DFT results

revPBE run on alpha-SnS, +1% [001] uniaxial strain, lateral dimensions fixed finished: calculated Eg = 0.84 eV [experiment: unstrained SnS (Pnma): band gap = 1.07 eV]
DFT (PBE) run on tetragonal Sr2ZrNbO6 (space group P4/mmm), under 8 GPa finished: calculated Eg = 0.00 eV
non-SCC DFTB+LJ (tight binding) run on BN, 2D sheet, uniaxial ε = +1.2% along the shortest lattice translation finished: calculated Eg = 3.92 eV
DFT (PBE) run on rhombohedral MnGeO3 (space group R3c), under biaxial strain of -3.6% in the (0001) plane, other dimensions fixed (remark: doubtful: the gap is so narrow that the bands may be crossed or inverted) finished: calculated Eg = 0.08 eV
GLLB-SC run on monoclinic Zr3Ge3N8 (space group C2), (100) in-plane biaxial strain of +0.5% finished: calculated Eg = 3.40 eV
DFT (PBE) run on rhombohedral ordered In0.8Al0.2P (space group R3m) finished: calculated Eg = 0.78 eV [experiment: In0.8Al0.2P (P63mc): band gap = 1.8 eV (nanostructure, 300 K, broad cathodoluminescence peak assigned to the shell)]
rev-vdW-DF2 run on trigonal PdWS3Se (space group P3m1) finished: calculated Eg = 0.00 eV
PBEsol+U run on rhombohedral Li2TiWO6 (space group R3) finished: calculated Eg = 2.94 eV
HSE06@PBE run on orthorhombic ZnSiN2 (space group Pna2_1), (010) in-plane biaxial strain of +2% finished: calculated Eg = 4.44 eV
PBE0@PBE run on orthorhombic TaNbO5 (space group Pmc2_1), (001) in-plane biaxial strain of -2.25% finished: calculated Eg = 5.42 eV
HSE06@PBE run on Zn3S2Se (space group R3) finished: calculated Eg = 2.87 eV
GFN1-xTB (tight binding) run on orthorhombic ordered W0.75Mo0.25Se2 (space group Imm2), (010) in-plane biaxial strain of +1.6% finished: calculated Eg = 1.14 eV
DFT (PBE) run on monoclinic ordered In0.5Ga1.5O3 (space group Cm), [100] axis strained uniaxially by -1% finished: calculated Eg = 1.65 eV [experiment: In0.5Ga1.5O3 (alloy): band gap = 4.55 eV (film)]
hybrid DFT (HSE06) run on orthorhombic ZrGeO4 (space group Cmmm) finished: calculated Eg = 3.08 eV
DFT-LDA run on cubic perovskite BaGeO3, under 2 GPa finished: calculated Eg = 0.00 eV
MS2 run on BaPbSn2O6 (space group Amm2), -1.6% biaxial strain in the (001) plane finished: calculated Eg = 1.33 eV